Simulation summary

1. cubic calcium stannate: PBEsol G_Hill 87.77 GPa, polycrystalline Young's modulus (Hill) 223.0 GPa, elastic stiffness c11 321.2 GPa, elastic stiffness c12 82.33 GPa, elastic stiffness c44 71.29 GPa; vs measured: CaSnO3 (Pnma): shear modulus = 88 GPa (powder, ultrasonic interferometry)
2. tungsten dinitride (space group P6_3/mmc): PBE0@PBE theoretical energy gap 2.6 eV
3. CaCu2ZrSn2 (space group R3m): PBE theoretical energy gap 0.0 eV
4. PbSn (space group R-3m): PW91 N(E) within ~0.2 eV of E_F 0.540 states/eV per atom, Fermi-surface average of v_F 12.62 10⁵ m/s
5. tantalum carbide (space group P3m1), at 2 GPa: PBEsol lattice constant a 3.391 Å, lattice parameter c 27.33 Å, theoretical density 11.77 g/cm3, ⟨d_NN⟩ 2.061 Å, smallest first-neighbour distance of carbon 2.047 Å, d_max from C to its first coordination shell 2.083 Å; vs measured: TaC (fcc, Fm-3m) at ambient pressure: density = 14.5 g/cm³
6. boron nitride (space group P6_3/mmc): PBEsol total energy per atom referenced to the wurtzite (B4) structure 1685 meV/atom
7. Cu2ScAlO4 (space group P-6m2), +3% biaxial strain in the (11-20) plane: MACE-MPA-0 (machine-learned potential) volume 12 Å³/atom
8. InGa5P6 (space group Cm): PBEsol+D3(BJ) electron band mass 0.13 m_e
9. KLaZr2O6 (space group I-42m), biaxially strained by +1.6% in the (001) plane, cell otherwise fixed: revTPSS directionally averaged hole effective mass (harmonic mean) 1.352 m_e
10. Ru11Rh (space group Amm2): GFN1-xTB (tight binding) lowest zone-center optical phonon frequency (negative if imaginary) 95.84 cm-1
11. lithium gallate (space group P4/mmm), under uniaxial strain of +1.6% in the [001] direction: LAK volume 9 Å³/atom; vs measured: unstrained LiGaO2 (Pna21): volume = 10.75 Å³/atom (diffraction)
12. PbSi7 (space group Pm): PBEsol G_Hill 42.73 GPa, polycrystalline Young's modulus (Hill) 108.6 GPa, Poisson's ratio (Hill) 0.271, polycrystalline longitudinal sound velocity 5.961 km/s, aggregate shear-wave velocity V_S 3.342 km/s, Debye temperature from elastic wave velocities 395.8 K
13. NbCuCoAg (space group Pmmm): MACE-MPA-0 (machine-learned potential) (remark: without LO-TO splitting) highest optical phonon frequency at Γ 229 cm-1
14. GeSi4C5 (space group R3m): GFN1-xTB (tight binding) directionally averaged hole effective mass (harmonic mean) 0.917 m_e
15. MgSc2HfO6 (space group Imm2): LAK theoretical energy gap 3.7 eV
16. HgZnSe2 (space group P3m1): PET-OMat-S (machine-learned potential) G_Hill 18.59 GPa, polycrystalline Young's modulus (Hill) 49.34 GPa, elastic stiffness c11 69.97 GPa, elastic stiffness c12 36.90 GPa, elastic stiffness c13 30.76 GPa, elastic stiffness c33 91.44 GPa
17. aluminum chloride (space group C2/m), +1% (001) biaxial strain: PBE+D3(BJ) d_max from Cl to its first coordination shell 2.337 Å, strain perpendicular to the (001) plane -0.259 %
18. WMoS4, freestanding sheet, cell parameters taken from WMoSe4: PBE0@PBE electron affinity 4.0 eV
19. L12 AuAg3: LDA volume 16 Å³/atom
20. rock-salt barium telluride (space group Fm-3m): PBEsol0 theoretical E_g^dir 3.335 eV
21. TaSbO5 (space group I4mm): PW91 volume 19 Å³/atom
22. zirconium silicate (space group Amm2): rigid-ion Morse (force field) volume 24 Å³/atom; vs measured: ZrSiO4 (I41/amd): volume = 10.95 Å³/atom (diffraction)
23. ZnCd3Te4 (space group P-43m): PBEsol G_Hill 16.19 GPa, polycrystalline Young's modulus (Hill) 43.23 GPa, elastic stiffness c11 56.91 GPa, elastic stiffness c12 37.06 GPa, elastic stiffness c44 22.48 GPa
24. Mg4As2O9 (space group P-3c1), P-3c1 order with 67% unlike pairs: r²SCAN theoretical energy gap 1.9 eV
25. CuZnO2 (space group P3m1): SevenNet-l3i5 (machine-learned potential) volume 12 Å³/atom
26. RbSn2AsBr2 (space group P-6m2): PBEsol (remark: without LO-TO splitting) highest optical phonon frequency at Γ 158 cm-1
27. Cd3Ga2SnO8 (space group Cm): HSE06@PBE theoretical E_g^dir 2.122 eV
28. Li3BiCo2O6 (space group C2/m): r²SCAN largest on-site spin moment 2.680 Bohr magnetons
29. Sn2ZnO3 (space group C2/m), +1% biaxial strain in the (001) plane: HSE06@PBE theoretical E_g^dir 2.392 eV
30. HgTaO3 (space group Pm-3m): vdW-DF volume 13 Å³/atom
31. SrV2C2 (space group P4mm), ↑↓↑↓ spin stacking of (110) planes: PBE total magnetic moment per atom 0.0 μ_B/atom
32. Cd5Al3 (space group Amm2): PET-OMat-S (machine-learned potential) formation energy 0.1 eV/atom